Calculated properties

Formula & Space group & Method & Spin moment per Y atom [μB] & Spin moment per Fe atom [μB] & expt. \\
\hline
YFe3 & R-3m & revPBE & 0.36 & 2.39 & ordered moment = 1.77 μB (polycrystal, for Fe, 2 K, mean over Fe sites) \\
cubic Laves phase Fe$_2$Y & - & rev-vdW-DF2 & 0.28 & 1.78 & ordered moment = 1.77 μB (MgCu2 type, for Fe) \\